Calculations on a (11-20)-oriented hexagonal Ag2O surface (film 12.8 angstroms in thickness) with MACE-MPA-0 (machine-learned potential) yield a γ_surf of 0.8 J m-2.

With GGA-PBEsol, we obtain for neutral Ti on the Hf site (Ti_Hf) in ordered Hf0.5Ti0.5Si2 in F222, no. 22 (36-atom simulation cell) a density of states within about 0.4 eV of the Fermi energy of 0.346 states/eV per atom.

With GGA-PBE, we obtain for substitutional Sb on the Ge site (Sb_Ge) (site 3 of 3) in SnSi5Ge6 in P31m, no. 157 (1 out of 18) (remark: doubtful) an energy of substitution of 0.7 eV.

Calculations on the (10-10) surface of VMoAs2 in P-3m1 (5.7 Å film) with DFT-LDA (remark: doubtful: it includes the strain energy of another functional's geometry) yield a γ_surf of 1.5 J m-2.

Calculations on substitutional Si on the As site (Si_As) in B1 YAs (1 out of 16) with r²SCAN yield an energy of substitution of 2.7 eV.

Calculations on zinc-blende GaP with GGA-PBE yield a VRH Poisson's ratio of 0.226, an isotropic aggregate VP of 6.056 km/s, a transverse wave speed cT in a polycrystalline solid of 3.601 km/s and a ΘD (elastic) of 431.4 K. When it is measured, the Poisson's ratio is 0.244 (isotropic average of measured elastic constants), the longitudinal speed of sound is 6.32 km/s (298 K), the transverse speed of sound is 3.75 km/s and the Debye temperature is 445 K (cubic, 300 K).

Calculations on a neutral Rh vacancy defect (v_Rh) (site 1 of 3) in RuRhAl2 in Pm, no. 6 (24-atom simulation cell) with SCAN (remark: doubtful) yield a density of states within about 0.4 eV of the Fermi energy of 0.332 states/eV per atom.

With r²SCAN, we obtain for ordered ZnS0.75Se0.25 in Pmm2, no. 25 an electron effective mass of 0.18 m_0.

Calculations on the (001) surface of ZnSnO3 in C2/m (22.9 Å film) with GGA-PBE yield a mean distance to the closest neighbouring atom of 1.993 Å, a film thickness measured between the outermost atomic centers of 22.07 Å and a shortest nearest-neighbor distance of 1.890 Å.

With HSE, we obtain for LaYNb2O8 in C2, no. 5 a calculated band gap of 5.1 eV.

With GGA-PBE, we obtain for a (100)-oriented MnFeGaBi surface in Pmn21, no. 31 (film 8.2 angstroms in thickness) a magnetization M of 1.3 Bohr magnetons per atom.

Calculations on CuPt-ordered Ga2PAs in R3m with PBEsol+D3 yield a calculated band gap of 1.0 eV. Measurements on Ga2PAs (alloy, F-43m) find a band gap of 2.0 eV (300 K).

Calculations on a two-dimensional (2D) nanosheet of ordered W0.5Mo0.5VO5 in P-4, no. 81 (layer number N = 1) with PBE+D3(BJ) yield an IP of 5.7 eV.

Calculations on a (110)-oriented GeSe2 surface in I-42d, no. 122 (film 12.8 angstroms in thickness) with GGA-PBE yield a γ_surf of 0.4 J m-2.

Calculations on substitutional Al on the Mg site (Al_Mg) in ordered CsMgBr1.5I1.5 in P-6m2, no. 187 (1 out of 6) with GGA-PBEsol yield a unit-cell parameter a of 7.945 Å, a unit-cell edge length c of 6.729 Å, an average bond length at the dopant site (6 nearest neighbors) of 2.795 Å and a change in average atomic volume of 0.213 %.

Calculations on defect chalcopyrite ZnAl2Se4 with GGA-PBE yield a heat of formation of -0.8 eV per atom.